Compound, Space group, System, Functional, Remark, Result, experiment
niobium subcarbide, P-3m1, "germanium-on-carbon substitution, 1 out of 9", r2SCAN meta-GGA, -, a 3.180 Å; unit-cell edge length c 5.010 Å; mean distance between the dopant and its 6 nearest neighbours 2.404 Å; atomic volume change ΔΩ/Ω_0 3.660 %, -
(0001)-oriented gold surface, R-3m, film thickness 7.1 Å, r2SCAN meta-GGA, -, γ_surf 0.8 J m⁻², Au (Fm-3m): mean surface energy = 1.39 J/m² (polycrystal)
RuIrO₄ (ruthenium iridium oxide), I4₁md, "(110) surface, film thickness 8.9 Å", HSE06 hybrid DFT, -, density of electronic states g(E) within roughly 0.2 eV on either side of the Fermi level 0.440 states/eV per atom, -
rhombohedral perovskite lanthanum gallate, -, "neodymium-on-lanthanum substitution, dopant: Nd, 25%", DD-RSH-CAM, -, calculated HOMO-LUMO gap 6.859 eV; net μ_spin per cell 3 μB; max. atomic spin moment m_s 2.924 μB, -
ordered Ta₂W₀.₅Mo₂.₅, P4/mmm, -, DFT (PBEsol), -, volume 16 Å3/atom, -
uranyl difluoride, -, "selenium-on-fluorine substitution in a sheet, 1 out of 14", r2SCAN meta-GGA, doubtful: the result may have an error that comes from the set-up or the analysis, E_vac − E_CBM 7.3 eV, -
Hf2Zr2S7Se, P3m1, "P substituting for S (site 1 of 7), 1 in 28", r²SCAN-L, "doubtful: the moment doesn't fit the electron count, so bands are partly filled on this k-mesh", calculated largest energy gap near the Fermi level 0.601 eV; calculated HOMO-LUMO gap 0.000 eV, -
wurtzite indium(III) arsenide, -, -, optB88-vdW, -, calculated HOMO-LUMO gap 0.000 eV, -
Nb₃V₈Ru intermetallic, R3m, "tantalum-on-niobium substitution (next to 3 Nb, 1 Ru and 12 V), dopant: Ta, 16.7%", optB88-vdW, -, density of electronic states g(E) within roughly 0.4 eV on either side of the Fermi level 0.955 states/eV per atom, -
Y₃Cu₂Ga₇ intermetallic, C2/m, "silicon-on-gallium substitution (7-fold site), 1 out of 21", MACE-MPA-0 (machine-learned potential), -, substitution energy 0.3 eV, -
ordered In₀.₇₅Al₀.₂₅As, Cm, "iron-on-aluminum substitution (site 2 of 2), 1 out of 6", HSE06 hybrid DFT, -, substitution energy 1.6 eV, -
σ-nickel(II) pyrophosphate, -, "neutral nickel monovacancy, 44 atoms/cell", DFT (PBEsol), "not the ground state; doubtful: the moment doesn't fit the electron count, so bands are partly filled on this k-mesh", net μ_spin per cell 15.31 μB; max. atomic spin moment m_s 1.759 μB, -
Ge₅Si₂, Cm, "neutral germanium monovacancy (site 7 of 10), 42 atoms/cell", r2SCAN meta-GGA, -, mean radial shift ⟨Δr⟩ of the defect's first neighbours (negative if inward) -0.216 Å; maximum host-atom displacement 0.276 Å, -
(10-10)-oriented MnBa₃Sb₂O₆ surface, P-3m1, film thickness 10.0 Å, r2SCAN meta-GGA, -, γ_surf 0.5 J m⁻², -
ordered Rb₁.₅KLi₀.₅Bi, R-3m, -, DFT (PBEsol), -, volume 41 Å3/atom, -
Al₄P₂BiAs, I-4, -, PBEsol+D3(BJ), -, calculated band gap E_g 0.8 eV, -
BaIrNiAs₂ (barium iridium nickel arsenide), I-4m2, -, DFT (PBEsol), -, E_form -0.6 eV/atom, -
MgNbRuAl, F-43m, "(110) surface, 17.7 Å film", r2SCAN meta-GGA, -, γ_surf 2.0 J m⁻², -
Rh₂NiAl₄ intermetallic, R-3m, "(0001) surface, film thickness 13.3 Å", DFT (PBEsol), -, density of electronic states g(E) within roughly 0.2 eV on either side of the Fermi level 0.360 states/eV per atom, -
Ba₂InGaO₅ (barium indium gallium oxide), Ima2, "aluminum-on-gallium substitution, 1 out of 4", HSE06 hybrid DFT, -, calculated largest energy gap near the Fermi level 3.079 eV; calculated HOMO-LUMO gap 3.079 eV, -
YCu₂Ga₂ intermetallic, P4/nmm, "(100) surface, film thickness 4.0 Å", PET-OMat-S (machine-learned potential), -, γ_surf 1.2 J m⁻², -
Ti₃TaC (titanium tantalum carbide), C2/m, "oxygen-on-carbon substitution, 1 out of 6", vdW-DF2, doubtful: it includes the strain energy of another functional's geometry, substitution energy -4.0 eV, -
(010)-oriented α-lithium azide surface, -, film thickness 8.2 Å, PBEsol+D3(BJ), -, ionization energy 5.7 eV, -
NdIr₂Ge₂ (neodymium iridium germanide), P4/nmm, -, HISS, -, calculated band gap E_g 0.0 eV, -
(11-20)-oriented ordered In₀.₄Ga₀.₆As₀.₂Sb₀.₈ surface, R3m, film thickness 8.8 Å, r²SCAN+D3(BJ), doubtful: it includes the strain energy of another functional's geometry, γ_surf 0.6 J m⁻², -
BaPdBiSb (barium palladium bismuth antimonide), P2₁/m, "neutral palladium monovacancy, 32-atom supercell, referenced to the pure elements", r2SCAN meta-GGA, doubtful: it includes the strain energy of another functional's geometry, defect formation enthalpy ΔH_f 0.9 eV, -
Te, P3121, "In substituting for Te, 1 in 27", r2SCAN meta-GGA, -, substitution energy 0.1 eV, -
(001)-oriented RuPS surface, P2₁/c, film thickness 5.4 Å, HISS, -, E_vac − E_CBM 4.9 eV, -
ScPb₂BiO₆ (scandium lead bismuth oxide), P2₁/c, -, r²SCAN+rVV10, -, E_form -1.9 eV/atom, -
(001)-oriented perovskite VYO₃ surface, Pnma, film thickness 5.2 Å, HSE06 hybrid DFT, -, calculated band gap E_g 2.4 eV, "bulk VYO3 (orthorhombic perovskite, G-type spin and C-type orbital order, Pnma): band gap = 1.5 eV (single crystal, 10 K, reflectivity with Kramers-Kronig analysis)"
(010)-oriented Si₅CGe₄ surface, Cm, film thickness 5.6 Å, DFT-LDA, -, density of electronic states g(E) within roughly 0.2 eV on either side of the Fermi level 0.226 states/eV per atom, -
YZr2Zn, P4mm, -, r²SCAN+SOC, -, density of electronic states g(E) within roughly 0.4 eV on either side of the Fermi level 1.014 states/eV per atom, -